DFT results

K2Fe2Br7 (P-1) / r²SCAN+U+rVV10 / calculated min. direct gap: 1.96 eV
CsCdCmTe₃ (Cmcm) / HSE06 hybrid DFT / calculated min. direct gap: 2.35 eV / calculated energy gap including spin-orbit interaction: 1.89 eV
Zn2PaBr8 (C2/m) / r²SCAN+rVV10 / calculated min. direct gap: 1.15 eV / calculated energy gap including spin-orbit interaction: 0.98 eV
AlCe₃S₆ (Cmc2₁) / HSE06 hybrid DFT / calculated min. direct gap: 2.75 eV
HgCdS2 (P-4m2) / HSE06 hybrid DFT / calculated min. direct gap: 1.23 eV / calculated energy gap including spin-orbit interaction: 1.22 eV / calculated smallest same-k valence-to-conduction gap with SOC: 1.22 eV
MoSnF₆ (P-1) / HSE06 hybrid DFT / calculated min. direct gap: 2.19 eV
C₆H₆NO₆P (P2₁) / HSE06 hybrid DFT / calculated min. direct gap: 3.75 eV / calculated energy gap including spin-orbit interaction: 3.75 eV
YTb₂Tl₃S₆ (C2/m) / HSE06 hybrid DFT (remark: 4f levels left out) / calculated min. direct gap: 2.62 eV / calculated energy gap including spin-orbit interaction: 1.98 eV / calculated smallest same-k valence-to-conduction gap with SOC: 2.40 eV
PaAc₂K₂Te₆ (C2/m) / HSE06 hybrid DFT / calculated min. direct gap: 2.40 eV
PrHIBr (P-3m1) / HSE06 hybrid DFT (remark: 4f levels left out) / calculated min. direct gap: 4.19 eV / calculated energy gap including spin-orbit interaction: 3.86 eV / calculated smallest same-k valence-to-conduction gap with SOC: 4.01 eV
NH₈LiP₂O₈ (P2₁/c) / r²SCAN+rVV10 / calculated min. direct gap: 6.26 eV
PaTl₂I₂Br₄ (C2/m) / HSE06 hybrid DFT / calculated min. direct gap: 3.10 eV
AlLa₃S₆ (Cmc2₁) / HSE06 hybrid DFT / calculated min. direct gap: 3.06 eV / calculated energy gap including spin-orbit interaction: 3.05 eV
BeK₄P₂ (R-3m) / r²SCAN+rVV10 / calculated min. direct gap: 1.58 eV
NaLi3Fe2Ti2(PO4)6 (R3) / r²SCAN+U / calculated min. direct gap: 2.79 eV
NaCrS₂O₈ (P-3) / HSE06 hybrid DFT / calculated min. direct gap: 5.08 eV
CoNa₃H₆ (Pnma) / r2SCAN meta-GGA / calculated min. direct gap: 2.52 eV
PaCe₃Na₃S₈ (R-3m) / r²SCAN+rVV10 / calculated min. direct gap: 0.43 eV / calculated energy gap including spin-orbit interaction: 0.32 eV
Pb₃O₄ (P4₂/mbc) / GW (G0W0@r²SCAN) / calculated min. direct gap: 2.59 eV / quasi-particle pole strength at the valence band top: 0.76 / Z_CBM: 0.79 / calculated energy gap including spin-orbit interaction: 2.47 eV / calculated smallest same-k valence-to-conduction gap with SOC: 2.53 eV; vs measured: band gap 2.25 eV (red lead)
Ag₃PS₄ (P-43n) / HSE06 hybrid DFT / calculated min. direct gap: 1.87 eV / calculated energy gap including spin-orbit interaction: 1.86 eV; vs measured: Ag3PS4 (Pmn21): band gap 2.43 eV (powder, diffuse reflectance)
CeYH2Cl4 (P-6m2) / r²SCAN+rVV10 / calculated min. direct gap: 0.93 eV
TiNpCdO₆ (P-31c) / HSE06 hybrid DFT / calculated min. direct gap: 3.46 eV
SnAu₂SrS₄ (I222) / HSE06 hybrid DFT / calculated min. direct gap: 2.04 eV / calculated energy gap including spin-orbit interaction: 1.49 eV / calculated smallest same-k valence-to-conduction gap with SOC: 1.99 eV
RaYCuFeO5 (P4mm) / HSE06 hybrid DFT / calculated min. direct gap: 3.19 eV / calculated energy gap including spin-orbit interaction: 2.61 eV
C₈H₁₇ClF₂N₃O₂P (P-1) / r²SCAN+rVV10 / calculated min. direct gap: 4.16 eV
RhAg₆F₁₂ (R-3) / HSE06 hybrid DFT / calculated min. direct gap: 0.19 eV
Rb₃BrF₂ (Immm) / HSE06 hybrid DFT / calculated min. direct gap: 5.80 eV / calculated energy gap including spin-orbit interaction: 5.71 eV
UPaNa₂S₆ (P2₁/c) / r2SCAN meta-GGA / calculated min. direct gap: 1.26 eV / calculated energy gap including spin-orbit interaction: 0.98 eV
Cd₂Rb₂PoO₆ (C2/m) / HSE06 hybrid DFT / calculated min. direct gap: 2.47 eV / calculated energy gap including spin-orbit interaction: 2.48 eV / calculated smallest same-k valence-to-conduction gap with SOC: 2.50 eV
cryolite-type Na3CuF6 (P21/c) / r2SCAN meta-GGA / calculated min. direct gap: 2.73 eV
PON3F2 (P-1) / HSE06 hybrid DFT / calculated min. direct gap: 6.41 eV / calculated energy gap including spin-orbit interaction: 6.38 eV
K2SrCr2O8 (R-3m) / HSE06 hybrid DFT / calculated min. direct gap: 4.46 eV / calculated energy gap including spin-orbit interaction: 4.29 eV